Calculated properties

germanium(II) selenide (GeSe), freestanding sheet by GGA-PBE → electron affinity χ 3.67 eV
CdZnSe2 [P3m1], -3% uniaxial strain along [1-100] by GGA-PBEsol → V/N 25.0 Å^3/atom
monoclinic SnSi<sub>3</sub>O<sub>8</sub> [C2/m], +1% uniaxial strain along [010] by DFT-LDA (remark: doubtful: it includes the strain energy of another functional's geometry) → strain energy 3.119 meV/atom
tetragonal TaVSe<sub>5</sub> [I4mm] by MACE-MPA-0 (machine-learned potential) (remark: without LO-TO splitting) → ω<sub>max</sub>(Γ) 278 cm^-1
tetragonal Sr<sub>4</sub>Al<sub>2</sub>TaNbO<sub>12</sub> [I4/mmm] by r2SCAN+rVV10 → lowest zone-center optical phonon frequency (negative if imaginary) -164.4 cm^-1
Ti2V2Si3Ge [Pm] by r2SCAN+rVV10 (remark: doubtful: it includes the strain energy of another functional's geometry) → formation energy -0.54 eV per atom
tetragonal Mg<sub>2</sub>Ni [I4/mcm] by MACE-MPA-0 (machine-learned potential) → lowest zone-center optical phonon frequency (negative if imaginary) 50.84 cm^-1
delafossite CuRhO2 [R-3m], +1.6% uniaxial strain along [1-100], other dimensions held by optB88-vdW → computed energy band gap 0.72 eV [experiment: unstrained CuRhO2 (3-layer polytype, R-3m): band gap = 1.9 eV (powder, absorption edge in diffuse reflectance)]
AgCu11Al4 [P-4m2], at 6 GPa by GGA-PBE → V/N 12.5 Å^3/atom
rhombohedral SrBiFeMnO<sub>6</sub> [R3], -4.5% uniaxial strain along [0001], other dimensions held by GGA-PBE → maximum atom-resolved spin moment 3.806 μB, strain energy 18.52 meV/atom, σ (uniaxial, tension positive) -10.97 GPa
orthorhombic In<sub>2</sub>AlN<sub>3</sub> [Cmc2<sub>1</sub>], -2.4% biaxial strain in the (100) plane, other dimensions held by PW91 → directional harmonic mean hole mass ⟨1/m<sub>h</sub>*⟩⁻¹ 0.399 m0, strain energy 18.57 meV/atom, average of the two in-plane principal stresses (tension taken as positive) -8.890 GPa
MoIrGe2 [P21], -2.4% biaxial strain in the (001) plane, other dimensions held by PW91 → DOS within ~0.2 eV of E<sub>F</sub> 0.603 states/eV per atom
Bi<sub>3</sub>AsSe<sub>6</sub>, freestanding sheet, +4.8% uniaxial strain along a shortest lattice vector, other dimensions held by PBE0@PBE → computed energy band gap 1.57 eV
monoclinic AgVSi<sub>2</sub>O<sub>6</sub> [C2/c] by PBE+U → unit cell dimension a 9.871 Å, unit cell dimension b 9.055 Å, c 5.418 Å, conventional unit-cell parameter β 106.8 °
tetragonal trimolybdenum phosphide (Mo<sub>3</sub>P) [I-42m], -0.5% biaxial strain in the (001) plane by GGA-PBE → V/N 14.6 Å^3/atom [experiment: unstrained Mo3P (I-42m): volume = 14.46 Å³/atom (173 K, diffraction)]
orthorhombic Cs<sub>2</sub>CrS<sub>2</sub> [Ibam] by GGA-PBE → DOS within ~0.2 eV of E<sub>F</sub> 0.478 states/eV per atom, near-E<sub>F</sub> spin polarization 100 %, maximum atom-resolved spin moment 3.991 μB